Computed values

[MACE-MPA-0+D3(BJ) (machine-learned potential)] Ba2OI2 in Cmmm: volume per atom = 34.5 Å³ per atom
[GGA-PBE] TiWN2 in P-6m2, #187, (0001) in-plane biaxial strain of +1%: volume per atom = 10.0 Å³ per atom
[GGA-PBEsol] ErHf2Zr in Pmm2, #25: volume per atom = 23.1 Å³ per atom
[GGA-PBEsol] ScGaO3 in R32: volume per atom = 10.6 Å³ per atom
[GGA-PBE] AuCu3-type LaTl3: volume per atom = 29.4 Å³ per atom
[r2SCAN+rVV10] AuO2 in R-3m, #166: volume per atom = 12.3 Å³ per atom
[GGA-PBE] Ba2FeNbO6 in P4/mmm, #123, spins antiparallel between neighbouring (110) planes: volume per atom = 13.7 Å³ per atom
[LDA] ordered In0.25Ga0.5Al0.25Sb in Cm, #8, P = 4.5 GPa: volume per atom = 27.6 Å³ per atom
[r²SCAN] SiO2 in C2, #5: volume per atom = 17.0 Å³ per atom [measured: SiO2 (P3121): volume 12.62 Å³/atom (diffraction)]
[PET-OMat-S (machine-learned potential)] Zr3HfO8 in R-3m, at 10 GPa: volume per atom = 10.7 Å³ per atom
[GGA-PBE] Pb3S2Se in I4/mmm, #139: volume per atom = 28.1 Å³ per atom
[MACE-MPA-0+D3(BJ) (machine-learned potential)] α-V2O5 in Pmmn, -3.6% biaxial strain in the (001) plane: volume per atom = 13.0 Å³ per atom [measured: unstrained V2O5 (Pmmn): volume 12.65 Å³/atom (diffraction)]
[GGA-PBEsol] Ni8SiGe7 in Pm, +1.6% biaxial strain in the (001) plane: volume per atom = 13.1 Å³ per atom
[PET-OMat-S (machine-learned potential)] Co3Ni3Cu2 in Pmm2, #25, (100) in-plane biaxial strain of +2%: volume per atom = 11.4 Å³ per atom
[MACE-MPA-0 (machine-learned potential)] BaZrAu4Al4 in P4mm, #99, P = 2 GPa: volume per atom = 20.3 Å³ per atom
[RPBE] CSi5 in P3m1, #156: volume per atom = 17.3 Å³ per atom
[GGA-PBE] TiZrSi2 in Pmc21: volume per atom = 16.5 Å³ per atom
[PBE+D3(BJ)] CuGaO2 in P4mm: volume per atom = 12.3 Å³ per atom [measured: CuGaO2 (R-3m): volume 11.32 Å³/atom (diffraction)]
[PET-OMat-S (machine-learned potential)] MnCoP in Pnma, #62, (100) in-plane biaxial strain of -0.5%: volume per atom = 11.2 Å³ per atom [measured: unstrained MnCoP (Pnma): volume 11.64 Å³/atom (diffraction)]
[GGA-PBEsol] ordered Ta0.5Nb0.5As0.25P0.75 in Cm, #8, (010) in-plane biaxial strain of -1.2%: volume per atom = 15.7 Å³ per atom
[LDA] ordered Cd0.25Zn0.25Hg0.5Te in P-42m, #111, +3% uniaxial deformation along [001]: volume per atom = 32.0 Å³ per atom
[BLYP] zinc blende ScN in F-43m, #216: volume per atom = 15.1 Å³ per atom [measured: ScN (Fm-3m): volume 10.94 Å³/atom (diffraction)]
[GGA-PBE] NiCoPd in I4mm, #107: volume per atom = 12.5 Å³ per atom
[SevenNet-0+D3(BJ) (machine-learned potential)] ordered ZnS0.5Se0.5 in P-4m2, #115, (001) in-plane biaxial strain of -0.8%: volume per atom = 20.9 Å³ per atom